Simulation summary

Within LDA, Hf3ZrO (space group Pm-3m) is found to have a ΔE_f of -1.25 eV atom⁻¹.
Within SevenNet-0 (machine-learned potential), Zr4AsSe3S2 (space group C2/m) is found to have a ΔE_f of -1.37 eV atom⁻¹.
Within r²SCAN+D3(BJ), a sheet of ZrS2 (space group R-3m) (thickness 1 layer) is found to have a ΔE_f of -1.80 eV atom⁻¹.
Within PBEsol, Hf2Ga5 (space group P4/mbm) is found to have a ΔE_f of -0.35 eV atom⁻¹.
In2Ga2PSb3 (space group R-3m) was studied in OFR2 (remark: doubtful: it includes the strain energy of another functional's geometry), where its ΔE_f equals -0.02 eV atom⁻¹.
Within MACE-MPA-0 (machine-learned potential), CoCu4Al5 (space group C2/m) is found to have a ΔE_f of -0.27 eV atom⁻¹.
Within optPBE-vdW, HfZr2S2Te4 (space group Cm) is found to have a ΔE_f of -1.16 eV atom⁻¹.
Within MS1, chalcopyrite CdSnP2 (space group I-42d) is found to have a ΔE_f of -0.09 eV atom⁻¹. When CdSnP2 (I-42d) is measured, the formation enthalpy is -89.8 kJ/mol.
Within PET-MAD-S 1.6 (machine-learned potential), B4AlSbP2As2 (space group Imm2) is found to have a ΔE_f of -0.08 eV atom⁻¹.
Pt10SeS7 (space group P1) was studied in PET-MAD-S 1.6 (machine-learned potential), where its ΔE_f equals -0.42 eV atom⁻¹.
Cs3KNa2As2 (space group C2/m) was studied in SCAN (remark: doubtful: it includes the strain energy of another functional's geometry), where its ΔE_f equals -0.38 eV atom⁻¹.
Within LDA, MoCu5 (space group R32) (remark: doubtful: it includes the strain energy of another functional's geometry) is found to have a ΔE_f of 0.31 eV atom⁻¹.
Within MACE-MPA-0 (machine-learned potential), K4Au4Se7S (space group Imm2) is found to have a ΔE_f of -0.60 eV atom⁻¹.
Hf2Zr2N3 (space group C2/m) was studied in r²SCAN+D3(BJ)-ATM, where its ΔE_f equals -1.74 eV atom⁻¹.
Within r²SCAN+D3(BJ), TaSe2H (space group R3m) is found to have a ΔE_f of -0.85 eV atom⁻¹.
ZrNbMo (space group Imma) was studied in r²SCAN, where its ΔE_f equals -0.08 eV atom⁻¹.
Within PBEsol, LiNaPb2BrCl5 (space group P1) is found to have a ΔE_f of -1.42 eV atom⁻¹.
Within PET-OMAD-S (machine-learned potential), SrZn2GeSi (space group I4mm) is found to have a ΔE_f of -0.38 eV atom⁻¹.
Hf3ZrC2N2 (space group C2/m) was studied in LDA (remark: doubtful: it includes the strain energy of another functional's geometry), where its ΔE_f equals -1.77 eV atom⁻¹.
Ba4Zn3CdO4S4 (space group Cm) was studied in r²SCAN (remark: doubtful: it includes the strain energy of another functional's geometry), where its ΔE_f equals -1.98 eV atom⁻¹.
Within r²SCAN+SOC, NbCu2 (space group P6_3/mmc) (remark: doubtful: it includes the strain energy of another functional's geometry) is found to have a ΔE_f of 0.07 eV atom⁻¹.
Within r²SCAN, Ir2Co5 (space group C2/m) is found to have a ΔE_f of 0.01 eV atom⁻¹.
Zr3Rh2PdIn3 (space group P-62m) was studied in PBEsol, where its ΔE_f equals -0.68 eV atom⁻¹.
Al2C (space group P6_3/mmc) was studied in MS-B86bl (remark: doubtful: it includes the strain energy of another functional's geometry), where its ΔE_f equals -0.07 eV atom⁻¹.
Within HSE06, YTaO4 (space group I4_1/amd) is found to have a ΔE_f of -3.31 eV atom⁻¹. Experimentally, YTaO4 (M' monoclinic, P2/c) has a formation enthalpy of -2067 kJ/mol (powder, 298 K, oxide melt solution calorimetry with literature oxide enthalpies).
Within rVV10, HfZrV2Se8 (space group C2/m) is found to have a ΔE_f of -0.92 eV atom⁻¹.
Within LDA, Ca2Cu2Sn (space group C2/c) (remark: doubtful: it includes the strain energy of another functional's geometry) is found to have a ΔE_f of -0.36 eV atom⁻¹.
Na5AuCl4 (space group C2/m) was studied in r²SCAN, where its ΔE_f equals -1.69 eV atom⁻¹.
Within HSE06, LiTl2TiCl6 (space group P-3m1) is found to have a ΔE_f of -1.61 eV atom⁻¹.
Pb3Se2S (space group Cmcm) was studied in HSE06, where its ΔE_f equals -0.53 eV atom⁻¹.
Pd3Sn4 (space group R-3m) was studied in SevenNet-0 (machine-learned potential), where its ΔE_f equals -0.46 eV atom⁻¹.
AsP2S6 (space group P-31m) was studied in RPA@r²SCAN, where its ΔE_f equals -0.06 eV atom⁻¹.